When ZnS (16-layer polytype, P63mc) is measured, the volume is 19.78 Å³/atom (diffraction). When 21R-ZnS (started as R3m (form 1)) is calculated with DFT-r2SCAN, the V/N is 20 Å³ per atom.
We ran PBE+D3(BJ) on WSSe (space group P-6m2) (at 3 GPa) and found that its lowest Γ-point phonon frequency excluding acoustic modes (imaginary reported as negative) is 24.77 cm-1, its direction-averaged optical dielectric constant is 13.18 and its n_avg (long-wavelength limit, mean over directions) is 3.631.
We ran PET-OMat-S (machine-learned potential) on baddeleyite-type HfO₂ (-1.5% biaxial strain in the (001) plane) and found that its energy difference ΔE with respect to the unstrained lattice is 6.757 meV/atom and its mean in-plane stress σ∥ (positive = tensile) is -6.277 GPa.
We ran MACE-MPA-0 (machine-learned potential) on WO₃ (space group Pm3̄m) (-1% uniaxial strain along [110]) and found that its energy difference ΔE with respect to the unstrained lattice is 0.923 meV/atom and its σ (uniaxial, tension positive) is -2.035 GPa.
We ran DFT (LDA) on CoNi₄Si₁₀ (space group I4/m) and found that its near-Fermi-level density of states (DOS, window half-width ≈ 0.4 eV) is 0.230 states/eV per atom.
We ran DFT-PBE on CdSnTe₂ (space group Cmmm) (remark: doubtful) and found that its near-Fermi-level density of states (DOS, window half-width ≈ 0.4 eV) is 0.215 states/eV per atom.
We ran DFT-PBEsol on HgAg₆Cl₈ (space group Fm3̄m) and found that its crystallographic density Dx is 5.811 g/cm3, its mean NN distance is 2.699 Å, its a-axis length is 10.89 Å and its average distance from the Hg site to its 6 nearest neighbors is 2.670 Å.
We ran MACE-MPA-0 (machine-learned potential) on Ti₂Ir₃Pt₃B₂ (space group P4mm) (at 6 GPa) and found that its V/N is 14 Å³ per atom.
When In₂AsP (space group P4̄m2) (-2.4% biaxial strain in the (001) plane) is calculated with PET-OMAD-S (machine-learned potential), the V/N is 26 Å³ per atom.
When CdIn₂ (space group Fm3̄m) is calculated with DFT-PBEsol, the near-Fermi-level density of states (DOS, window half-width ≈ 0.2 eV) is 0.396 states/eV per atom.
We ran optB88-vdW on K₂Sr₃La₂O₇ (space group Immm) (+2.4% uniaxial strain along [100]) and found that its V/N is 19 Å³ per atom.
When Bi₄O₃S₃ (space group P2/m) is calculated with DFT-r2SCAN (remark: doubtful), the hole conductivity effective mass (directional harmonic mean) is 0.283 m0.
When CsNa₂CuSe₂ (space group P4mm) is calculated with DFT-PBEsol, the crystallographic density Dx is 3.651 g/cm3, the mean NN distance is 2.681 Å, the a-axis length is 5.036 Å, the unit-cell edge length c is 7.181 Å and the average distance from the Se site to its first coordination shell is 2.675 Å.
When unstrained CaNi2 (Fd-3m) is measured, the band gap is 0 eV (a metal, no gap). When C15 CaNi₂ (space group Fd3̄m) (-1.2% biaxial strain in the (001) plane) is calculated with DFT (LDA), the computed bandgap energy is 0.0 eV.
In the lab, SnO2 (tetragonal, P42/mnm) shows a density of 7 g/cm³. When SnO₂ (space group C2/c) is calculated with DFT-PBEsol, the crystallographic density Dx is 5.206 g/cm3, the mean NN distance is 1.972 Å, the a-axis length is 9.745 Å, the lattice parameter b is 5.521 Å, the unit-cell edge length c is 7.291 Å and the ∠(a, c) of the conventional cell is 101.4 °.
We ran PET-OMat-S+D3(BJ) (machine-learned potential) on Na₄Ag₄SeSTe₂ (space group I4mm) and found that its V/N is 22 Å³ per atom.